Computed values

When Ni3PtSi4 (P21/m) is calculated with MVS, the calculated Eg is 0.0 eV. We ran r²SCAN+rVV10 on a 2D sheet of germanium(II) selenide (R-3m) (4 monolayers) and found that its cleaving energy is 0.3 J/m^2. We ran r²SCAN+rVV10 on a neutral Li vacancy (VLi) (site 2 of 3) in CuLi5O4 (C2/m) (40-atom supercell, elemental reference states) and found that its energy of formation is 4.2 eV. When Co2GeMg2 (P4/mbm) is calculated with BEEF-vdW, the density of states N(E) averaged over approximately EF ± 0.4 eV is 0.640 states/eV per atom, the spin polarization around the Fermi energy is 1.19 % and the highest spin magnetic moment among all atomic sites is 0.256 Bohr magnetons. When uranium oxide telluride (P4/nmm) is calculated with r²SCAN-L, the highest spin magnetic moment among all atomic sites is 2.083 Bohr magnetons. Experiment gives it an ordered moment of 2 μB (PbFCl type, for U). We ran GGA-PBEsol on a (010) slab of CFe2Sn2Y2 (C2/m) (8.1 Å thin film) and found that its work function is 4.2 eV. We ran r²SCAN on a neutral Rb self-interstitial (Rb_i) in F6HgNaRb (P312) (27-atom supercell, elemental reference states) and found that its energy of formation is -5.7 eV. When substitutional Zr on the Ta site (ZrTa) in ordered Ta0.5Nb0.5MoC (P3m1) (substitution level 1/4) is calculated with TM, the density of states N(E) averaged over approximately EF ± 0.4 eV is 0.383 states/eV per atom. When the (110) surface of In3Ga2Te5 (I4/mmm) (9.1 Å film) is calculated with r²SCAN, the average nearest-neighbour interatomic distance is 2.992 angstrom, the slab thickness d between the centres of the outermost atoms is 6.516 angstrom and the shortest interatomic distance is 2.894 angstrom. We ran HSE on substitutional N on the O site (NO) (next to 2 La and 3 Y) in LaLuO9Y4 (Cm) (substitution level 1/27) and found that its calculated largest eigenvalue gap in the neighborhood of the Fermi level is 2.457 eV, its calculated energy separation between the highest filled and lowest empty states is 2.216 eV, its net μ_spin per cell is 1 Bohr magnetons and its highest spin magnetic moment among all atomic sites is 0.799 Bohr magnetons. We ran r²SCAN on Sc6PdSi2 (P31m) (remark: doubtful: the cell's symmetry or starting geometry may have kept it from a lower structure) and found that its density of states N(E) averaged over approximately EF ± 0.4 eV is 1.204 states/eV per atom. We ran GGA-PBEsol on wolframite-type magnesium molybdate (P2/c) and found that its calculated largest eigenvalue gap in the neighborhood of the Fermi level is 2.554 eV and its calculated energy separation between the highest filled and lowest empty states is 2.554 eV. Experiment gives MgMoO4 (C2/m) a band gap of 4.97 eV (single crystal, optical absorption edge). We ran r²SCAN+SOC on substitutional Cd on the Mg site (CdMg) in AuMg2Zn3 (R-3m) (substitution level 1/8) and found that its density of states N(E) averaged over approximately EF ± 0.4 eV is 0.231 states/eV per atom. We ran PET-OMat-S (machine-learned potential) on TaTi (Cmmm) and found that its formation energy per atom is 0.1 eV/atom. When BiLa3Sb3Y (Immm) is calculated with MACE-MPA-0 (machine-learned potential), the speed of sound (shear waves, polycrystal) is 2.138 km/s and the elastic-constant Debye temperature TD is 217.1 K. We ran PET-OMat-S (machine-learned potential) on Ag5BiPd6 (Cmmm) and found that its lowest optical phonon frequency at Γ (imaginary shown as negative) is 66.29 1/cm. We ran rev-vdW-DF2 on a neutral As self-interstitial (As_i) in ordered Ga0.5Al0.5P0.25As0.75 (Fmm2) (40-atom supercell, elemental reference states) (remark: doubtful: it includes the strain energy of another functional's geometry) and found that its energy of formation is 3.7 eV. We ran r²SCAN on In substituting for Al in Ca2PdAl3 (R-3m) (1 in 12) and found that its unit cell dimension a is 5.580 angstrom, its lattice parameter c is 13.59 angstrom, its average bond length at the dopant site (6 nearest neighbors) is 2.869 angstrom and its ΔV/V (per-atom volumes) is 1.523 %. We ran r²SCAN on substitutional Ge on the N site (GeN) (4-fold site) in magnesium boronitride (P63/mmc) (substitution level 1/18) and found that its unit cell dimension a is 3.568 angstrom, its lattice parameter c is 16.33 angstrom, its mean nearest-neighbor distance dNN of the dopant site is 1.888 angstrom and its ΔV/V (per-atom volumes) is 4.333 %. When Al2NbTi (I-4m2) is calculated with DFT-LDA, the density of states N(E) averaged over approximately EF ± 0.4 eV is 0.671 states/eV per atom. We ran PBEsol+DMFT on a (001) slab of OTi2Zn (Cmcm) (4.1 Å thin film) and found that its largest local d moment surviving at long times in the paramagnet is 0.401 Bohr magnetons, its largest unscreened (instantaneous) d-shell local moment is 1.679 Bohr magnetons and its ratio of the quasiparticle effective mass to the band mass is 1.362. We ran r²SCAN+rVV10 on a neutral Mn-on-Zn antisite (MnZn) (next to 8 Rh and 6 Zn) in MnRh3Zn4 (P4/mmm) (32-atom supercell, elemental reference states) and found that its energy of formation is -0.1 eV. When a neutral W vacancy (VW) in ordered W1.5Mo1.5Al (R32) (32 atoms per supercell) is calculated with r²SCAN, the average outward movement of the atoms coordinating the defect site is -0.002 angstrom and the largest atomic shift in the host crystal is 0.100 angstrom. When a (10-10) slab of rhombohedral nickel subselenide (10.3 Å thin film) is calculated with HSEsol (remark: doubtful: it includes the strain energy of another functional's geometry), the γ_surf is 1.0 J/m^2.